{"formula": "rhombohedral barium bismuth oxide", "xc": "SevenNet-l3i5 (machine-learned potential)", "remark": "without LO-TO splitting", "top zone-centre optical mode [cm-1]": 457, "observed": "BaBiO3 (breathing-distorted perovskite, C2/m): highest zone-centre phonon = 565 cm⁻¹ (Raman scattering)"}
{"formula": "hcp elemental ruthenium", "sg": "P6₃/mmc", "case": "+1.5% uniaxial deformation along [0001]", "xc": "HSE", "remark": "without LO-TO splitting", "top zone-centre optical mode [cm-1]": 243}